First-principles data

3C-SiC in No. 216 by DFT (PBEsol) -> cell length a 4.358 Å; vs observed: a = 4.36 Å (3C, 298 K)
MgIn in P4/mmm by RPBE -> cell length a 3.321 Å, c-axis length 4.4415 Å; vs observed: a = 3.239, c = 4.392 Å (diffraction)
β-Bi₂Pd by RPBE (remark: without dispersion, so weakly bound layers or chains may lie too far apart; the lattice has imaginary phonons at 295 K in one or more functionals) -> cell length a 3.449 Å, c-axis length 13.282 Å; vs observed: a = 3.37, c = 12.96 Å (powder X-ray diffraction)
Mg2Rh in I4/mmm by DFT (PBEsol) -> cell length a 3.167 Å, c-axis length 10.048 Å
AlN (wurtzite), Zn content 4.17% and Hf content 4.17% of cation sites, zero external stress, random alloy modelled by one Al₄₄Zn₂Hf₂N₄₈ SQS by r2SCAN meta-GGA (remark: not checked against measurements) -> cell length a 3.135 Å, unit-cell parameter c 5.003 Å
scandium-doped wurtzite AlN (33.3% of cation sites), (0001) growth plane, 0% biaxial strain, disorder represented by a single quasi-random Al₃₂Sc₁₆N₄₈ supercell by DFT (PBEsol) (remark: not checked against measurements) -> cell length a 3.268 Å, unit-cell parameter c 4.975 Å
zinc blende GaN with Zn on 8.33% of the cation sites and Ti on 8.33% of the cation sites, stress-free, one quasi-random Ga40Zn4Ti4N48 cell by DFT-LDA (remark: not checked against measurements) -> cell length a 4.469 Å
layered hexagonal GaN alloyed with Sc (16.7% of the cation sublattice), flat layers imposed, zero external stress, random alloy modelled by one Ga₄₀Sc₈N₄₈ SQS by DFT (PBEsol) -> cell length a 3.381 Å, unit-cell parameter c 4.612 Å